TaVN2 [#25]
functional: HSE06
theoretical Eg: 0.00 eV

AlIn2N3 [#164]
functional: r²SCAN
theoretical Eg: 1.38 eV

Li2CoCl4 [#65], [100] axis strained by +1.6%, remaining dimensions unchanged
functional: GGA-PBEsol
highest spin magnetic moment among all atomic sites: 2.476 μ_B
energy difference ΔE with respect to the unstrained lattice: 0.430 meV per atom
applied uniaxial stress (σ > 0 for tension): 0.630 GPa
measured: unstrained Li2CoCl4 (Cmmm): ordered moment 2.1 μB (for Co, 1.5 K, zero-field neutron powder diffraction)

Zr2Ta3C5 [R-3m]
functional: RPBE
remark: doubtful: it includes the strain energy of another functional's geometry
formation energy: -0.79 eV/atom

ordered GaTe0.5Se0.25S0.25 [#156], P3m1 atomic arrangement with 12% mixed pairs
functional: LDA
theoretical Eg: 0.35 eV

InAlO3 [#194], (10-10) biaxial strain, ε = +2%
functional: r²SCAN
me*: 0.29 m₀

AgAu2 [#63], (001) biaxial strain, ε = +1%
functional: EAM (force field)
volume: 16.9 Å^3/atom

FeSi-type RuGe
functional: GGA-PBE
remark: doubtful: it includes the strain energy of another functional's geometry
formation energy: -0.20 eV/atom

Ni3GeO4 [#8]
functional: rev-vdW-DF2
lattice parameter a: 4.235 Å
lattice parameter b: 4.159 Å
c: 9.165 Å
density ρ: 6.601 g/cc
avg. NN distance rNN: 1.993 Å
conventional unit cell angle β: 102.9 deg

In3Se2S, 2D form
functional: GGA-PBEsol
IP: 6.06 eV

SnReS3Se [#156]
functional: optB86b-vdW
average DOS within approximately ±0.2 eV of the Fermi level: 0.501 states/eV per atom

ordered Na0.5Li0.5S [#194]
functional: r²SCAN
hole effective mass mh* harmonically averaged over directions: 0.822 m₀

SnS2 [I-42d], -1.2% biaxial strain in the (001) plane
functional: GGA-PBE
volume: 30.6 Å^3/atom

Ti3CN2 [#139], lattice fixed to that of Hf3CN2
functional: GGA-PBEsol
avg. NN distance rNN: 2.200 Å
avg. NN distance at the Ti site (6 neighbors): 2.266 Å

NbSi4C5 [#119]
functional: LAK
theoretical Eg: 0.00 eV

rock-salt NaF [Fm-3m], -2% uniaxial strain along [110]
functional: vdW-DF-cx
theoretical Eg: 6.26 eV
measured: unstrained NaF (NaCl structure, Fm-3m): band gap 11.6 eV

zinc-blende MgO
functional: GGA-PBE
density ρ: 2.728 g/cc
avg. NN distance rNN: 1.997 Å
lattice parameter a: 4.613 Å
avg. NN distance at the Mg site (4 neighbors): 1.997 Å
measured: MgO (magnesia, Fm-3m): density 3.58 g/cm³

GeSi2O6 [#5], (001) biaxial strain, ε = +3%
functional: GGA-PBEsol
lattice parameter a: 8.930 Å
lattice parameter b: 5.074 Å
c: 5.456 Å
density ρ: 3.020 g/cc
avg. NN distance rNN: 1.640 Å
shortest O–X distance (X in the first shell): 1.623 Å

corundum (Al2O3)
functional: HSE06
theoretical Eg^dir: 7.957 eV
measured: band gap 8.8 eV (α, 300 K)

CsCl-type RuAl
functional: r²SCAN
average DOS within approximately ±0.2 eV of the Fermi level: 0.747 states/eV per atom
Fermi velocity averaged over the Fermi surface: 5.859 10⁵ m/s

NaScTi2O6 [P4/mmm]
functional: GGA-PBE
theoretical Eg^dir: 1.969 eV

Bi3SbPO4Cl [#8], +2.4% equibiaxial strain in (001), other strain components zero
functional: GGA-PBE
avg. NN distance rNN: 2.346 Å
shortest Bi–X distance (X in the first shell): 2.149 Å
maximum distance from Bi to its first-shell neighbors: 2.377 Å

MoTe2, 2D form
functional: GGA-PBE
average in-plane Young's modulus of the sheet: 78.35 N/m

Ag3PbP7 [#11]
functional: PET-OMat-S (machine-learned potential)
remark: without LO-TO splitting
ω_max(Γ): 447 cm⁻¹

Cd3Se2Te [Immm]
functional: GGA-PBE
volume: 25.2 Å^3/atom

NbMoCr2Al2C2 [#156]
functional: LDA
average DOS within approximately ±0.2 eV of the Fermi level: 0.603 states/eV per atom

PbO, sheet, +2.4% uniaxial strain in its plane, at right angles to a shortest lattice vector, other dimensions held
functional: GLLB-SC
theoretical Eg: 5.05 eV

BaMgAsF [#129]
functional: GGA-PBEsol
theoretical Eg: 1.48 eV

Sc4InAlN6 [C2/m], +2% uniaxial strain along [001]
functional: r²SCAN
volume: 11.2 Å^3/atom

HgCd2S2Se [#156]
functional: Stillinger-Weber (force field)
volume: 25.8 Å^3/atom

ordered Hf0.25Zr0.25Ti0.5Si [#6], uniaxial [010] strain of -1.5%
functional: GGA-PBEsol
lattice parameter a: 5.130 Å
lattice parameter b: 3.641 Å
c: 6.751 Å
density ρ: 6.292 g/cc
avg. NN distance rNN: 2.511 Å
shortest Si–X distance (X in the first shell): 2.401 Å

Zn4Si3GeN8 [P1]
functional: LAK
remark: doubtful
hole effective mass mh* harmonically averaged over directions: 1.681 m₀